Computed values

Mo4CrMn3 (space group P4/mmm, #123) ((001) in-plane biaxial strain of +1%) was studied in DFT-r2SCAN (remark: doubtful), where its net moment equals 0.59 μB/atom.

Within TM, WCr2PtC (space group P4/mmm) is found to have a net moment of 0.00 μB/atom.

Within SCAN+rVV10, FeCl2F6 (space group R-3, #148) (at p = 6 GPa) is found to have a net moment of 0.22 μB/atom.

SrFe2O6 (space group P6_3/mcm, #193) was studied in DFT-HSE06 (remark: not the ground state), where its net moment equals 0.67 μB/atom.

Pd3FePt4 (space group P4/mmm, #123) was studied in PBEsol+SOC, where its net moment equals 0.47 μB/atom.

Within DFT-r2SCAN, Ni8Zn (space group I4/mmm, #139) (uniaxial strain ε = -2% along [110]) is found to have a net moment of 0.51 μB/atom.

Within DFT-PBEsol, rhombohedral BiFeO3 ((11-20) in-plane biaxial strain of +2%) is found to have a net moment of 0.00 μB/atom. In experiments on BiFeO3 (perovskite), the saturation moment per atom is 0.01 μB (in a saturating field, 5 K, weak ferromagnetism of canted antiferromagnet, epitaxial film, SQUID magnetometry).

LaCu2O4 (space group I4_1/a, #88) was studied in DFT-PBEsol, where its net moment equals 0.12 μB/atom.

Within B1WC, Cs2MnF6 (space group P-3m1, #164) (+2% equibiaxial strain in (0001), other strain components zero) is found to have a net moment of 0.33 μB/atom.

Within DFT-HSE06, Fe7Ni2 (space group P-3m1, #164) ((0001) in-plane biaxial strain of +2.4%) is found to have a net moment of 2.48 μB/atom.

Mn2N (space group Pnnm, #58) ((001) in-plane biaxial strain of -1%) was studied in WC, where its net moment equals 1.40 μB/atom.

hexagonal FeGe (space group P6/mmm, #191) was studied in DFT (LDA), where its net moment equals 0.64 μB/atom. As measured, FeGe (cubic B20, P213) has a saturation moment per atom of 0.5 μB.

Within MS0, Fe3Pd5 (space group P4/mmm, #123) (uniaxial strain ε = -2.4% along [100]) is found to have a net moment of 1.36 μB/atom.

BaVO3 (space group Pm-3m, #221) (uniaxial strain ε = -3% along [111]) was studied in DFT-PBEsol (remark: doubtful), where its net moment equals 0.05 μB/atom.

Ti2Ag (space group Cmmm, #65) was studied in mTASK, where its net moment equals 1.35 μB/atom.

TaCo6Ti5 (space group Cmmm, #65) (at p = 5 GPa) was studied in mTASK (remark: doubtful), where its net moment equals 0.53 μB/atom.

H4Pb2CuO4I2 (space group P4mm, #99) was studied in PBEsol+SOC, where its net moment equals 0.08 μB/atom.

VSnS3Se (space group Ima2) (+1% biaxial strain in the (001) plane) was studied in DFT-r2SCAN, where its net moment equals 0.19 μB/atom.

Within DFT-PBEsol, Cd2CrAl3O8 (space group R-3m, #166) (same cell size and shape as Zn2CrAl3O8) is found to have a net moment of 0.21 μB/atom.

Within DFT-PBEsol, WV2O6 (space group C2, #5) (remark: not the ground state) is found to have a net moment of 0.44 μB/atom.

Mn2CoGe (space group F-43m, #216) was studied in mBEEF (remark: doubtful: the run may have ended in a false, metastable or unconverged electronic or spin state), where its net moment equals 2.24 μB/atom. Experiment gives Mn2CoGe (F-43m) a saturation moment per atom of 0.7475 μB (polycrystal, 5 K, SQUID).

Within DFT-PBEsol, Pd2PtFe5 (space group Cmmm) is found to have a net moment of 1.84 μB/atom.

Within DFT (LDA), Co3Ag2Cu2 (space group C2/m, #12) is found to have a net moment of 0.65 μB/atom.

V5TaSiC3 (space group P3m1, #156) was studied in DFT-PBEsol, where its net moment equals 0.08 μB/atom.